Simulation summary

Calculations on RbLi3Cd4F12 in Im-3 with r²SCAN + SOC yield a SOC-corrected r2SCAN band gap of 4.27 eV. With r²SCAN + SOC, we obtain for PdSb2S4 in P2_1/c, No. 14 a SOC-corrected r2SCAN band gap of 0.80 eV. With r²SCAN + SOC, we obtain for C44H26 in P-1 a SOC-corrected r2SCAN band gap of 1.96 eV. Calculations on HgZr2I4 in C2/m, No. 12 with r²SCAN + SOC yield a SOC-corrected r2SCAN band gap of 0.35 eV. With r²SCAN + SOC, we obtain for K2Pb2US6 in C2/m, No. 12 a SOC-corrected r2SCAN band gap of 0.84 eV. With r²SCAN + SOC, we obtain for Cs4MgCdPb2 in C2/m a SOC-corrected r2SCAN band gap of 0.33 eV. Calculations on Rb2AgTaS4 in Fddd with r²SCAN + SOC yield a SOC-corrected r2SCAN band gap of 2.81 eV. Calculations on Cs4Tc6S13 in C2/c, No. 15 with r²SCAN + SOC yield a SOC-corrected r2SCAN band gap of 1.17 eV. Calculations on RbK3P2O7 in C222_1, No. 20 with r²SCAN + SOC yield a SOC-corrected r2SCAN band gap of 4.89 eV. Calculations on C5H8LiNO4 in P1, No. 1 with r²SCAN + SOC yield a SOC-corrected r2SCAN band gap of 5.50 eV. Calculations on Cs2GeCl5F in I4mm with r²SCAN + SOC yield a SOC-corrected r2SCAN band gap of 2.94 eV. With r²SCAN + SOC, we obtain for ZrGeTe4 in Cmc2_1, No. 36 a SOC-corrected r2SCAN band gap of 0.38 eV. Measurements on ZrGeTe4 (Cmc21) find an optical gap of 0.5 eV (roughly, an indirect gap, at room temperature, from a Tauc plot, on bulk flakes). With r²SCAN + SOC, we obtain for Na2Al2Se3S in C2 a SOC-corrected r2SCAN band gap of 3.54 eV. Calculations on RhSeBr in P2_1/m, No. 11 with r²SCAN + SOC yield a SOC-corrected r2SCAN band gap of 0.89 eV. Calculations on Na6Mo10O33 in P-1, No. 2 with r²SCAN + SOC yield a SOC-corrected r2SCAN band gap of 3.33 eV. Calculations on C5H4ClNO2 in P2_1/c, No. 14 with r²SCAN + SOC yield a SOC-corrected r2SCAN band gap of 2.28 eV. With r²SCAN + SOC, we obtain for CsKSn2Sb2 in P3m1, No. 156 a SOC-corrected r2SCAN band gap of 0.41 eV. Calculations on LiZnInF6 in P4_2nm, No. 102 with r²SCAN + SOC yield a SOC-corrected r2SCAN band gap of 4.81 eV. Calculations on Pb2UO2(TeO3)3 in P21/c with r²SCAN + SOC yield a SOC-corrected r2SCAN band gap of 1.83 eV. Calculations on NaAgZrSe3 in P21/m with r²SCAN + SOC yield a SOC-corrected r2SCAN band gap of 0.66 eV. With r²SCAN + SOC, we obtain for Cs2TeI4Br2 in I4/mmm, No. 139 a SOC-corrected r2SCAN band gap of 1.42 eV. Calculations on CaHf(PO4)2 in P-3m1, No. 164 with r²SCAN + SOC yield a SOC-corrected r2SCAN band gap of 4.61 eV. Calculations on Ag2InAlTe4 in I-4, No. 82 with r²SCAN + SOC yield a SOC-corrected r2SCAN band gap of 0.94 eV. With r²SCAN + SOC, we obtain for SrPt4P6 in C2/c, No. 15 a SOC-corrected r2SCAN band gap of 0.57 eV.